{"formula": "β-GaSe", "xc": "r2SCAN with independent particles and vdW-DF-cx's gap, where absorption reaches 1 per μm", "photon energy at α = 1 × 10⁴ cm⁻¹ [eV]": 1.53}
{"formula": "3R-TaS2", "xc": "r2SCAN+rVV10", "cell volume per atom [A^3/atom]": 19.6, "lab value": "TaS2 (Fmm2): volume = 35.06 Å³/atom (diffraction)"}
{"formula": "MgPd3H", "sg": "Pm-3m, #221", "xc": "DFT (PBEsol)", "average linear CTE at 300 K from full quasi-harmonic PBEsol calculations [×10⁻⁶ K⁻¹]": 18.1, "fraction of the positive thermal expansion canceled by negative-Grüneisen modes at 300 K (PBEsol) [%]": 0.0}
{"formula": "CsLiTlAsO4", "sg": "Cmc21", "xc": "r2SCAN+rVV10", "cell volume per atom [A^3/atom]": 17.4}
{"formula": "ZrNbCAs", "sg": "P-3m1", "xc": "DFT (PBEsol)", "ρ(300 K) [micro-ohm cm]": 17.6}
{"formula": "Zr7Zn", "sg": "P-6m2, #187", "xc": "phonons alone in PBEsol, at 300 K", "electronic mean free path ℓ at T = 300 K [nm]": 1.8}
{"formula": "cubic K2TeCl6", "xc": "the Bethe-Salpeter equation (on r2SCAN's bands)", "total oscillator strength of the first bright excitonic transition [per nm³]": 1.66, "energy of the lowest singlet exciton relative to the lowest triplet [meV]": 1033.6, "Bethe-Salpeter binding energy E_b of the first singlet exciton [eV]": 0.733, "E(first bright exciton) − E(S_1) [meV]": 0.000}
{"formula": "Ti3WC4", "sg": "R-3m, #166", "xc": "isotropic Eliashberg theory in PBEsol", "isotropic Migdal–Eliashberg critical temperature [K]": 4.3}
{"formula": "Li3AgH", "sg": "P4/mmm, #123", "xc": "DFT (r2SCAN)", "net magnetization [Bohr magnetons per atom]": 0.00}
{"formula": "K2NbO3(OH)", "sg": "P21, #4", "xc": "DFT (r2SCAN)", "ε_∞": 3.70, "frequency of the lowest-lying optic mode at the zone centre [cm^-1]": 37, "wavenumber of the highest vibrational mode at the Brillouin zone center with TO–LO splitting [cm^-1]": 3585, "average frequency of the IR-active modes [cm^-1]": 91}
{"formula": "KSnBiAs2", "sg": "P3m1, #156", "xc": "hybrid DFT (HSE06)", "computed direct gap E_g^dir [eV]": 0.93}
{"formula": "RaAsS3", "sg": "P21/c, #14", "xc": "r2SCAN+rVV10", "net magnetization [Bohr magnetons per atom]": 0.00}